DFT results

| formula | symmetry | theory | ΔE<sub>f</sub> [eV per atom] | measured |
|---|---|---|---|---|
| intermetallic MgRh<sub>3</sub> | Imm2 | r²SCAN | -0.27 | - |
| BaCuO<sub>2</sub> (barium copper oxide) | Cmcm | PBE+D3 | -1.64 | - |
| intermetallic AuCd | P222<sub>1</sub> | r²SCAN | -0.12 | AuCd (phase not stated): formation enthalpy -9.28 kcal/mol (298.15 K) |
| Cu<sub>2</sub>MoO<sub>4</sub> (copper molybdenum oxide) | I4<sub>1</sub>/amd | PBE | -1.27 | - |
| intermetallic Rh<sub>3</sub>Ga | Pmmn | PBE | -0.28 | - |
| K2PtS2 | P-62m | r²SCAN+rVV10 | -1.03 | - |
| LiRhSe<sub>2</sub> (lithium rhodium selenide) | P-3m1 | r²SCAN+rVV10 | -0.86 | - |
| intermetallic LuNi<sub>2</sub>Be<sub>3</sub> | P6/mmm | r²SCAN | -0.38 | - |
| intermetallic GdPd<sub>8</sub>Bi | P4/m | r²SCAN | -0.42 | - |
| K6Ni5Mn6O23 | P1 | r²SCAN+U | -1.60 | - |
| Na2SO4 | Fd-3m | PBE | -1.68 | Na2SO4 (Fddd): formation enthalpy -2.055 eV/atom (powder, 298.15 K, evaluated calorimetric data) |
| rock-salt RbCl | Fm-3m | PBE | -1.99 | formation enthalpy -105 kcal/mol (293 K) |
| intermetallic HfMn<sub>2</sub>Au | Fm-3m | r²SCAN | -0.10 | - |
| Cs<sub>2</sub>BeHBr<sub>3</sub> | P2<sub>1</sub>/c | r²SCAN+rVV10 | -1.42 | - |
| intermetallic YMgAl | Imma | PBE | -0.29 | - |
| RbLu<sub>2</sub>TaO<sub>6</sub> (rubidium lutetium tantalum oxide) | P2<sub>1</sub> | PBEsol | -3.10 | - |
| CsCuWSe<sub>4</sub> (cesium copper tungsten selenide) | I-4 | PBE | -0.63 | - |
| Ra<sub>2</sub>LaOsO<sub>6</sub> (radium lanthanum osmium oxide) | P6<sub>3</sub>mc | r²SCAN | -2.54 | - |
| Co9Se8 | Fm-3m | r²SCAN+rVV10 | -0.20 | formation enthalpy -617.6 kJ/mol (298.15 K, direct synthesis calorimetry) |
| CoOs<sub>3</sub>As<sub>8</sub> (cobalt osmium arsenide) | P2/m | r²SCAN | -0.27 | - |
| L12 YPd<sub>3</sub> | Pm-3m | r²SCAN | -0.88 | formation enthalpy -316 kJ/mol (direct synthesis calorimetry) |
| Rh2VSn | Fm-3m | r²SCAN | -0.44 | - |
| MnBiAs<sub>2</sub> (manganese bismuth arsenide) | Fd-3m | r²SCAN | -0.12 | - |
| BiSeI | P3m1 | HSE06+D3 | -0.45 | BiSeI (Pnma): formation enthalpy -103 kJ/mol (at 298 K, by electromotive force measurements) |